Calculated properties

formula & space group & system & observed & method & remark & calculated bandgap [eV] \\
\hline
triclinic HgPt2I6 & P-1 & start: r²SCAN & - & GW (G0W0 from r2SCAN) & - & 2.01 \\
Pb3Bi2Te6 & R-3m & - & - & DFT-HSE06 & - & 0.90 \\
cubic Mg2Si & - & - & band gap = 0.8 eV (approximate value) & DD-RSH-CAM & - & 0.54 \\
tetragonal Na2RhH2 & I4/mmm & - & - & rev-vdW-DF2 & - & 0.00 \\
rhombohedral ordered In0.5Ga0.5F3 & R-3 & - & - & DFT-r2SCAN & - & 5.53 \\
Be2PtS3 & P-4m2 & - & - & DFT-HSE06 & - & 1.79 \\
orthorhombic I3Br2Cl & Cmcm & - & - & r2SCAN+rVV10 & - & 1.64 \\
monoclinic SrCa2MoO6 & P21/c & - & - & DFT-HSE06 & - & 3.69 \\
zavaritskite (BiOF) & - & - & band gap = 3.93 eV (powder, diffuse reflectance) & DFT-r2SCAN & - & 3.74 \\
tetragonal FePaO4 & I41md & - & - & r2SCAN+U & - & 2.50 \\
Li2GeIrO6 & Pnn2 & - & - & DFT-r2SCAN & - & 0.76 \\
monoclinic P2S16 & Cm & - & - & r2SCAN+D4 & - & 1.15 \\
CsRbPb2I6 & Fm-3m & - & - & HSEsol & - & 1.67 \\
trigonal RbLuCdF6 & P-3 & - & - & DFT-HSE06 & - & 6.79 \\
Na3VO4 & I-43m & - & - & DFT-r2SCAN & - & 3.98 \\
KLaP2S6 & Pc & - & - & DFT-r2SCAN & - & 2.88 \\
LiNbO3-type FeGaO3 & R3c & - & FeGaO3 (rhombohedral, R3c): band gap = 2.26 eV (film, nanostructure, UV-vis absorption) & r2SCAN+rVV10 & - & 1.80 \\
Rb2NaLaP2 & Ibam & - & - & DFT-HSE06 & - & 1.85 \\
BaSnSiS4 & P21 & - & - & DFT-HSE06 & - & 2.80 \\
monoclinic ordered Cs0.5K0.5Sn & C2/c & - & - & DFT-r2SCAN & - & 1.28 \\
AlSbO4 & P-421m & - & - & r2SCANh & - & 3.64 \\
monoclinic Na2Ga2Se3 & C2/m & - & - & DFT-HSE06 & - & 2.13 \\
tetragonal CsHfO2F & P4/mmm & - & - & DFT-HSE06 & - & 4.27 \\
DyMg3 & Fm-3m & - & - & DFT-PBE & 4f levels left out & 0.00 \\